Calculated properties

Compound	Symmetry	Functional	ΔHf [eV atom⁻¹]	expt.
CZTS	P-42m, tetragonal	WC	-0.47	Cu2ZnSnS4 (I-4): formation enthalpy -467.6 kJ/mol, or -0.6058 eV/atom
Ag2InAlS2Se2	C2, monoclinic	DFT-HSE06	-0.69	-
TlHIBr	Ima2, orthorhombic	DFT-PBEsol	-0.56	-
HfTaTi2N2	Pm, monoclinic	TM	-1.26	-